{"formula": "Sn2Cd3Ag3", "sg": "Pmm2", "case": "Ga_Sn center (12-fold site), 25% Ga substitution", "xc": "GGA-PBEsol", "remark": "doubtful", "unit cell dimension a [Å]": 4.712, "unit-cell parameter c [Å]": 5.623}
{"formula": "Si4Ge3C", "sg": "P-43m", "case": "P_Ge center, substituted fraction x = 1/12", "xc": "GGA-PBEsol", "average DOS within approximately ±0.4 eV of the Fermi level [states/eV per atom]": 0.138}
{"formula": "AlMg4Sb", "sg": "R-3m", "case": "Sb_Mg⁰ center (10-fold site), vs. pure elements, 24 atoms/cell", "xc": "PET-MAD-S 1.6 (machine-learned potential)", "E_f [eV]": 0.55}
{"formula": "(110) ZB indium phosphide surface", "case": "t_film = 6.3 Å", "xc": "revPBE", "remark": "doubtful: it includes the strain energy of another functional's geometry", "surface energy γ [J/m2]": 0.54, "experiment": "surface energy = 0.86 J/m² (single crystal, (110) face, indentation bend fracture)"}
{"formula": "NiAs (nickel arsenide)", "case": "(11-20)-oriented slab, thickness t ≈ 7 Å", "xc": "AM05", "work function [eV]": 4.79}
{"formula": "Ta3AsP2", "sg": "Cm", "xc": "MACE-MPA-0 (machine-learned potential)", "mean atomic volume [A^3/atom]": 16.1}
{"formula": "TiGeO4", "sg": "Cmmm", "case": "(100) surface, 6.4 Å film", "xc": "B3LYP", "calculated minimum vertical band gap [eV]": 4.633}
{"formula": "Ge7Si5", "sg": "P1", "case": "neutral H interstitial, 24-atom cell", "xc": "GGA-PBE", "largest displacement magnitude among host-lattice atoms [Å]": 0.525}
{"formula": "TiGeSi2N4O2", "sg": "P1", "xc": "r²SCAN+D3(BJ)-ATM", "mean atomic volume [A^3/atom]": 13.3}
{"formula": "Hf3ZrO8", "sg": "Pmm2", "case": "Y substituting for Hf (site 2 of 2), 1 in 6", "xc": "r²SCAN", "highest spin magnetic moment among all atomic sites [μB]": 0.082}
{"formula": "CdZnTe2", "sg": "P-4m2", "case": "Ga substituting for Cd, 1 in 8", "xc": "GGA-PBE", "remark": "doubtful", "total spin moment per cell [μB]": 0.500, "highest spin magnetic moment among all atomic sites [μB]": 0.101}
{"formula": "beta-SbO2", "sg": "C2/c", "xc": "r²SCAN", "unit cell dimension a [Å]": 12.10, "length of lattice vector b [Å]": 4.865, "unit-cell parameter c [Å]": 5.397, "crystal density [g/cm3]": 6.636, "nearest-neighbor distance averaged over all atoms [Å]": 1.997, "β angle of the conventional unit cell [deg]": 104.3, "experiment": "a = 12.061, b = 4.836, c = 5.383 Å (single crystal, single-crystal X-ray diffraction, on the paper's own axes); SbO2 (phase not stated): density = 6.47 g/cm³ (297 K)"}
{"formula": "(11-20) Ca3S2Se surface", "sg": "P-6m2", "case": "t_film = 8.0 Å", "xc": "PET-OMat-S (machine-learned potential)", "surface energy γ [J/m2]": 0.71}
{"formula": "(010) PbBa surface", "sg": "Cmcm", "case": "t_film = 12.9 Å", "xc": "PW91", "calculated bandgap energy [eV]": 0.00}
{"formula": "SnGeSi14", "sg": "Amm2", "xc": "GGA-PBEsol", "crystal density [g/cm3]": 2.886, "nearest-neighbor distance averaged over all atoms [Å]": 2.366, "unit cell dimension a [Å]": 7.814, "length of lattice vector b [Å]": 7.808, "unit-cell parameter c [Å]": 11.03, "mean interatomic distance between germanium and its 4 nearest neighbouring atoms [Å]": 2.410}
{"formula": "Al2Cu", "sg": "P-3m1", "case": "(10-10) surface, 10.0 Å film", "xc": "GGA-PBE", "calculated bandgap energy [eV]": 0.00, "experiment": "bulk Al2Cu (Al2Cu type, I4/mcm): band gap = 0 eV (a metal, no gap)"}
{"formula": "MgGeSn2O6", "sg": "R3", "xc": "PBEsol+U", "calculated bandgap energy [eV]": 1.90}
{"formula": "SnTiPb2O6", "sg": "Amm2", "case": "Vac_O⁰ center (site 2 of 5), calculated in a cell of 30 atoms", "xc": "HSE06", "calculated widest band gap in the vicinity of the Fermi level [eV]": 3.057, "calculated E_LUMO − E_HOMO [eV]": 3.057}
{"formula": "SnGeO4", "sg": "P-421m", "case": "(100) surface, 4.6 Å film", "xc": "GGA-PBEsol", "ionization potential [eV]": 8.42}
{"formula": "Bi2Te3", "sg": "R-3m", "xc": "PBE+D3(BJ)", "ΔHf [eV per atom]": -0.23, "experiment": "formation enthalpy = -79.1 kJ/mol (at 298 K, by electromotive force measurements)"}
{"formula": "ZnHgCd3Te5", "sg": "Cm", "xc": "PBE+D3(BJ)", "mh* (harmonic average over directions) [m_e]": 0.115}
{"formula": "cubic perovskite Rh3ScB", "case": "Vac_Sc⁰ center, calculated in a cell of 40 atoms", "xc": "GGA-PBE", "average outward breathing displacement of the defect's nearest neighbours [Å]": 0.033, "largest displacement magnitude among host-lattice atoms [Å]": 0.033}
{"formula": "FeB-type HfSi", "sg": "Pnma", "case": "(001) surface, 10.4 Å film", "xc": "LDA", "remark": "doubtful: it includes the strain energy of another functional's geometry", "surface energy γ [J/m2]": 2.71}
{"formula": "(001) NiPd surface", "sg": "Pmmn", "case": "t_film = 5.4 Å", "xc": "GGA-PBE", "magnetization M [μ_B/atom]": 0.60}
{"formula": "IrCoW5Mo", "sg": "Pmm2", "xc": "GGA-PBE", "ΔHf [eV per atom]": 0.06}
{"formula": "In3Ga5Se8", "case": "sheet", "xc": "r²SCAN+D4", "CBM effective mass [m_e]": 0.20}
{"formula": "GaNi2As", "sg": "Pmn21", "xc": "PET-OMat-S (machine-learned potential)", "wavenumber of the lowest-lying optical phonon at the Brillouin zone centre (negative if imaginary) [cm^-1]": 96.34}
{"formula": "AlInB4N6", "sg": "Cm", "case": "Ge_B center (site 2 of 4), substituted fraction x = 1/12", "xc": "GGA-PBEsol", "unit cell dimension a [Å]": 10.79, "length of lattice vector b [Å]": 2.783, "unit-cell parameter c [Å]": 6.762, "mean distance between the dopant and its 4 nearest neighbours [Å]": 1.853, "volume change per atom [%]": 3.898}
{"formula": "SrZnPF", "case": "(100) film, about 8 Å thick", "xc": "PBE+D3(BJ)", "conduction band minimum below the vacuum level [eV]": 2.56}
{"formula": "Ti2ZrC3", "sg": "P-3m1", "case": "Vac_C⁰ center (next to 6 Ti), vs. pure elements, 24 atoms/cell", "xc": "r²SCAN", "E_f [eV]": 1.21}
{"formula": "In3Ga2AlP6", "sg": "P3m1", "case": "neutral Ga interstitial, 36-atom cell", "xc": "GGA-PBE", "remark": "doubtful", "total spin moment per cell [μB]": 0.000, "highest spin magnetic moment among all atomic sites [μB]": 0.000}
{"formula": "2H-GaCuO2", "sg": "P63/mmc", "case": "(10-10) surface, 7.9 Å film", "xc": "GGA-PBE", "ionization potential [eV]": 5.02}